DFT results

| Formula | Symmetry | System | Functional | Cell volume per atom [Å^3/atom] | experimental value |
|---|---|---|---|---|---|
| HfSnSe4 | P-3m1 | - | rev-vdW-DF2 | 26.3 | - |
| GeSiCSn | P3m1 | -0.8% uniaxial strain along [11-20] | LDA | 17.6 | - |
| cubic SZO | - | - | LAK | 14.6 | SrZrO3 (Pnma): volume 13.79 Å³/atom (diffraction) |
| lanthanum | Im-3m | at 4 GPa | PBEsol | 31.0 | La (Fm-3m) at ambient pressure: volume 37.30 Å³/atom (diffraction) |
| In3PAs2 | Imm2 | - | GFN1-xTB (tight binding) | 27.5 | - |
| InBNP | P3m1 | - | r²SCAN+D3(BJ)-ATM | 13.8 | - |
| TlInSSe | P4/mmm | - | PBE | 25.5 | - |
| VGeO4 | Cmmm | - | SevenNet-l3i5 (machine-learned potential) | 10.0 | - |
| B1 cadmium sulphide | - | started as rocksalt | LDA | 19.2 | CdS (F-43m): volume 24.81 Å³/atom (diffraction) |
| titanium mononitride | - | +0.75% uniaxial strain along [110] | LDA | 9.1 | unstrained TiN (Fm-3m): volume 9.49 Å³/atom (diffraction) |
| Zr2TiN3 | P21/m | +1% biaxial strain in the (010) plane | PBEsol | 11.2 | - |
| BiSbS3 | R3m | - | SevenNet-l3i5+D3(BJ) (machine-learned potential) | 24.0 | - |